DFT results

Formula  Symmetry  Case  Method  Result  measured
CdNiF5  C2/c  -  hybrid DFT (HSE06)  theoretical lowest direct bandgap 3.18 eV; mass density 4.79 g/cm3  -
EuAsTe  No. 62  -  DFT (PBE)  heat of formation -1.01 eV/atom  -
lanthanum platinum boride (LaPt3B)  No. 221  -  DFT (PBE)  cell volume per atom 17.4 Å³ per atom  -
Ca3Ni7Ge2  R-3m  -  DFT (r2SCAN)  cell volume per atom 15.1 Å³ per atom  -
cesium cadmium antimonide (CsCd4Sb3)  No. 166  -  r²SCAN+rVV10  cell volume per atom 32.6 Å³ per atom  -
Rb2PtSe2  Immm  -  vdW-DF-cx  heat of formation -0.90 eV/atom  -
cesium lanthanum indium iodide (Cs2LaInI6)  No. 225  -  HSEsol  cell volume per atom 52.5 Å³ per atom  -
hafnium tin oxide (HfSn2O6)  No. 162  -  r²SCANh  cell volume per atom 12.0 Å³ per atom  -
sodium iron nitride (NaFeN)  No. 129  -  r²SCAN+rVV10  heat of formation -0.05 eV/atom  -
ordered Ba0.5Ca0.5Cl2  No. 15  compare: mixture  LDA against the same mixture  LDA decomposition energy (compound minus competing-phase mixture) 28 meV per atom  -
barium zirconium rhenium oxide (Ba2ZrReO6)  No. 187  -  DFT (r2SCAN)  net spin moment 0.00 Bohr magnetons per atom  -
lithium iron oxide (Li4Fe6O11)  No. 12  -  DFT (r2SCAN)  mass density 4.58 g/cm3; E_hull (compound itself excluded from the hull) 65 meV per atom; cohesive energy 4.94 eV/atom  -
silver mercury oxide (Ag2HgO2)  No. 15  -  hybrid DFT (HSE06)  theoretical lowest direct bandgap 1.53 eV; mass density 7.74 g/cm3  -
orthorhombic CrVO4  No. 63  -  DFT (PBE)  net spin moment 0.00 Bohr magnetons per atom  -
Mn2GeSe4  No. 121  -  DFT (r2SCAN)  cell volume per atom 26.4 Å³ per atom  Mn2GeSe4 (Pnma): volume = 23.35 Å³/atom (diffraction)
V-Cr-Ni-Ga compound VCrNiGa  No. 216  -  DFT (r2SCAN)  maximum magnetic moment on an individual atom 2.11 Bohr magnetons; μ_0M_s 0.00 T; magnitude of the spin polarisation P at the Fermi energy 87 %  -